Benchmark for C12H10Br4Hg2N4 (P-1)

### Volume
| source | value | notes |
|---|---|---|
| r2SCAN+rVV10 | 13.57 Å³/atom | calculated |
| lab | 13.71 Å³/atom | 100 K, diffraction |